formula; space group; system; functional; theoretical VBM–CBM gap [eV]; measured
monoclinic Hf2TiPd4As4; Pm, #6; -; HSE; 0.0; -
SnV2S5Te; P3m1; on the lattice of SnMo2S5Te; rMS-RPBEl; 0.0; -
orthorhombic HZO; Cmmm, #65; +1.5% shear, axes [100] and [001]; HSE; 5.3; -
triclinic BaPb; P-1, #2; -; HISS; 0.0; -
rhombohedral BaScB2O6; R-3, #148; uniaxial strain ∥ [1-100]: +2%, transverse dimensions constant; r2SCAN-L; 0.0; -
monoclinic GeSSe; P2, #3; -; SOGGA; 0.0; -
tetragonal TiNb4C4; I4/m, #87; uniaxial strain ∥ [110]: +2%; GGA-PBEsol; 0.0; -
Cd2Zn4S5Te; P3; -; r2SCAN0; 3.6; -
trigonal NaLuTe2; P3m1, #156; P3m1 site ordering, fraction of unlike pairs = 25%; HSE; 0.0; -
orthorhombic Sn3SeTe2; Pmmn, #59; using the Ge3SeTe2 cell parameters; HSE; 0.0; -
beta-PbO; Pbcm; +2% uniaxial strain along [010]; HSE; 3.0; unstrained PbO (Pbcm): band gap 2.7 eV (at an unstated temperature)
tetragonal Ir6SnGe; P42/mcm, #132; -; r²SCAN; 0.0; -
C10H12N2O8S2; P-1; -; HISS; 5.5; -
hexagonal WMo2Te6; P-6m2, #187; -; r2SCAN+rVV10; 0.9; -
hexagonal SrCaPt6Ga4; P6/mmm, #191; -; r²SCAN; 0.0; -
Y2Pt2In; P4/mbm; +3% biaxial strain in the (001) plane, other dimensions held; HLE17; 0.0; -